Simulation summary

Calculations on the indium tin telluride InSnTe₂ in P4/mmm with r²SCAN yield a density of states within about 0.2 eV of the Fermi energy of 0.393 states/eV per atom and a mean Fermi velocity ⟨vF⟩ of 6.271 10⁵ m/s.
With PET-OMat-S+D3(BJ) (machine-learned potential), we obtain for SnSSe in P63mc a volume of 24.2 Å³ per atom.
With DFT-LDA, we obtain for A15 V₃Pb in Pm-3n a calculated energy gap of 0.00 eV. As measured, V3Pb (Pm-3n) has a band gap of 0 eV (A15, a metal, no gap).
With GFN1-xTB (tight binding), we obtain for the tantalum niobium sulfide TaNb₃S₈ in Imm2 (at a pressure of 3 GPa) a volume of 15.1 Å³ per atom.
Calculations on the sodium gold telluride Na₃AuTe₂ in I4₁32 (+3.6% [111] uniaxial strain, lateral dimensions fixed) with r²SCAN yield a strain energy per atom of 3.175 meV per atom and a uniaxial tensile stress (negative in compression) of 1.005 GPa.
Calculations on the gadolinium yttrium aluminum oxide GdY₃Al₄O₁₂ in Pm with SevenNet-0 (machine-learned potential) yield a modulus of rigidity (Hill average) of 97.41 GPa, a Young's modulus (Voigt–Reuss–Hill average) of 248.5 GPa, a ν_VRH of 0.275, a longitudinal acoustic velocity (polycrystalline average) of 7.421 km s⁻¹, an aggregate shear-wave velocity VS of 4.132 km s⁻¹ and a Debye temperature (elastic) of 624.9 K.
Calculations on intermetallic PtCo₄Pd in P3m1 with SCAN+rVV10 yield a density of states within about 0.2 eV of the Fermi energy of 0.730 states/eV per atom, an electron spin polarization in an energy window around EF of -60.48 % and a largest local magnetic moment (spin contribution) of 2.000 μ_B.
Calculations on tetragonal CHN in I4mm (at 1 GPa) with PBE0 yield a calculated lowest direct bandgap of 9.292 eV.
With PET-OMat-S (machine-learned potential), we obtain for Fe4IrCoSi2 in P-4m2 an elastic tensor component C44 of 118.2 GPa, a ν_VRH of 0.322, a longitudinal acoustic velocity (polycrystalline average) of 6.026 km s⁻¹, an aggregate shear-wave velocity VS of 3.086 km s⁻¹ and a Debye temperature (elastic) of 453.2 K.
Calculations on HfGeO₄ in I-4m2 (at the lattice parameters of TiGeO₄) with GGA-PBEsol yield an elastic tensor component C33 of 318.0 GPa, an elastic tensor component C44 of 8.08 GPa and a ν_VRH of 0.439.
With PET-OMat-S (machine-learned potential), we obtain for the gadolinium gold germanide GdAuGe in P6₃/mmc a modulus of rigidity (Hill average) of 43.83 GPa, a Young's modulus (Voigt–Reuss–Hill average) of 110.9 GPa, an elastic tensor component C11 of 173.6 GPa, an elastic tensor component C12 of 79.12 GPa, an elastic tensor component C13 of 41.46 GPa and an elastic tensor component C33 of 91.02 GPa.
Calculations on MnCr₂SiSe₆ in R3 (biaxial ε∥ = -2%, (0001) plane) with HSE yield an ε⊥ (normal to the (0001) plane) of 1.702 %.
With GGA-PBEsol, we obtain for the thallium cadmium mercury selenide Tl₄CdHgSe₄ in P2/m a volume of 28.8 Å³ per atom.
Calculations on Ti₂Si₂O₇ in C2/m with r²SCAN (remark: doubtful: it relaxed to a cell whose proportions differ from the given one's by over 8%) yield a volume of 11.0 Å³ per atom.
Calculations on Co₆BSnPb in P4₂/mmc with r²SCAN yield a magnetic moment of 0.81 Bohr magnetons per atom.
Calculations on HgMg₂Zn₂STe₄ in P1 (at the lattice parameters of HgZn₂Cd₂STe₄) with r²SCAN yield a me* of 0.13 m0.
With HSE, we obtain for the neptunium bromide NpBr₄ in I4₁/amd (biaxial ε∥ = +2.25%, (100) plane) a magnetic moment of 0.60 Bohr magnetons per atom.
With vdW-DF2, we obtain for intermetallic Ni₂Cu₅ in C2/c a density of states within about 0.4 eV of the Fermi energy of 0.674 states/eV per atom.
Calculations on intermetallic GdSn in Pm-3m with r²SCAN yield an E_f of -0.60 eV atom⁻¹.
With GGA-PBEsol, we obtain for intermetallic HfPtAu₇ in Imm2 a calculated energy gap of 0.00 eV.
With HSE, we obtain for Ba2FeNbO6 in Fm-3m (remark: not the ground state) a largest local magnetic moment (spin contribution) of 4.230 μ_B.
With BEEF-vdW, we obtain for the sodium barium tantalum oxide NaBa₃Ta₂O₉ in P-3m1 (strained +5.4% in shear between [1-100] and [11-20]) a density of states within about 0.4 eV of the Fermi energy of 0.664 states/eV per atom.
With rVV10, we obtain for the tantalum niobium selenide TaNbSe in Imma an E_f of -0.44 eV atom⁻¹.
Calculations on MnTeS₂ in R-3m (+2% (0001) biaxial strain, out-of-plane dimension fixed) with PBEsol+DMFT yield a largest local d moment surviving at long times in the paramagnet of 2.771 μ_B and an instantaneous d-shell moment (maximum over sites) of 3.105 μ_B.
Calculations on CsLiTeBr4Cl2 in C2 (at 8 GPa) with GGA-PBEsol yield a volume of 24.4 Å³ per atom.
Calculations on the molybdenum germanide MoGe in Pnma with BLYP yield a calculated energy gap of 0.00 eV.
With PET-OMAD-S (machine-learned potential), we obtain for the hafnium gallium silicide Hf₆GaSi in P-6m2 a modulus of rigidity (Hill average) of 33.48 GPa, a Young's modulus (Voigt–Reuss–Hill average) of 91.56 GPa, an elastic tensor component C11 of 151.1 GPa, an elastic tensor component C12 of 120.4 GPa, an elastic tensor component C13 of 76.49 GPa and an elastic tensor component C33 of 186.7 GPa.
With rVV10, we obtain for the nickel germanide Ni₇Ge in Fm-3m (remark: doubtful: it includes the strain energy of another functional's geometry) an E_f of -0.08 eV atom⁻¹.
Calculations on Fe9Al2Pt in P-3m1 (on the lattice of Fe9Al2In) with r²SCAN yield a magnetic moment of 2.04 Bohr magnetons per atom.
Calculations on CCl₂F₂ in Fdd2 (at a pressure of 4 GPa) with r2SCAN+D3(BJ) (remark: doubtful) yield a hole effective mass (harmonic mean over directions) of 5.161 m0.
Calculations on the titanium ruthenium silicide TiRuSi in Pnma (+1% strain applied along the [010] axis) with r²SCAN yield a volume of 14.5 Å³ per atom. Measurements on unstrained TiRuSi (Ima2) find a volume of 14.16 Å³/atom (diffraction).
Calculations on Ta3VMn4Co8 in Pm-3m (+1.5% biaxial strain in the (111) plane, other dimensions held) with GGA-PBEsol yield a magnetic moment of 1.45 Bohr magnetons per atom.